Mg2TeS [I-42d] | r2SCAN+rVV10 | bulk modulus 49 GPa
Y3CoO6 [Cmc21] | r2SCAN | bulk modulus 142 GPa
La3PdIn [Pm-3m] | r2SCAN | bulk modulus 43 GPa
wurtzite GaP [P63mc] | r2SCAN+rVV10 | bulk modulus 90 GPa; vs experiment: GaP (F-43m): bulk modulus 88.2 GPa (300 K, from measured elastic constants)
LaNiGa [Pnma] | r2SCAN | bulk modulus 76 GPa
Li2Mg3Cl8 [R-3m] | r2SCAN | bulk modulus 29 GPa
BiInTe [P2_1/m] | r2SCAN+rVV10 | bulk modulus 25 GPa
zinc-blende copper monobromide | r2SCAN+rVV10 | bulk modulus 54 GPa; vs experiment: bulk modulus 38.7 GPa
VPt4 [I4/m] | r2SCAN | bulk modulus 246 GPa
BiSc(BO3)2 [R-3] | r2SCAN | bulk modulus 151 GPa
cubic perovskite rubidium germanium triiodide | r2SCAN | bulk modulus 20 GPa
KMgBi [P4/nmm] | r2SCAN | bulk modulus 22 GPa
CaCu2Sn2 [C2/m] | r2SCAN | bulk modulus 69 GPa
Ti2NbC3 [P-3m1] | r2SCAN | bulk modulus 279 GPa
V3W2 [P4_2/mnm] | r2SCAN | bulk modulus 247 GPa
Ca2CoSi2O7 [P-421m] | r2SCAN+U | bulk modulus 97 GPa
Zn3MnS4 [I-42m] | r2SCAN+rVV10 | bulk modulus 76 GPa
Sm4Cd3 [I4/mmm] | r2SCAN | bulk modulus 47 GPa
Zr2Ta3Ge4 [Pnma] | r2SCAN | bulk modulus 174 GPa
Hf2Ta2C3 [R-3m] | r2SCAN | bulk modulus 256 GPa
ZnTaO3 [P-1] | r2SCAN | bulk modulus 161 GPa
KNaS2O7 [P-1] | r2SCAN+rVV10 | bulk modulus 32 GPa
SrAuAl6 [P4/mmm] | r2SCAN | bulk modulus 76 GPa
MgGa [I4_1/a] | r2SCAN | bulk modulus 57 GPa
Mn3Se2S4 [P2_1/c] | r2SCAN | bulk modulus 62 GPa
Gd3Ag4Cd2 [I4/mmm] | r2SCAN | bulk modulus 71 GPa
CdAlSbS [Pca21] | r2SCAN+rVV10 | bulk modulus 56 GPa
Ni3PtSi4 [P2_1/m] | r2SCAN | bulk modulus 184 GPa
MgTa3Ru4 [Pmmm] | r2SCAN | bulk modulus 237 GPa
EuZnGe [P63/mmc] | r2SCAN | bulk modulus 56 GPa
Pd4InSi [Pnma] | PBEsol | bulk modulus 155 GPa
Fe3Ni3Pt2 [Pmmm] | r2SCAN | bulk modulus 209 GPa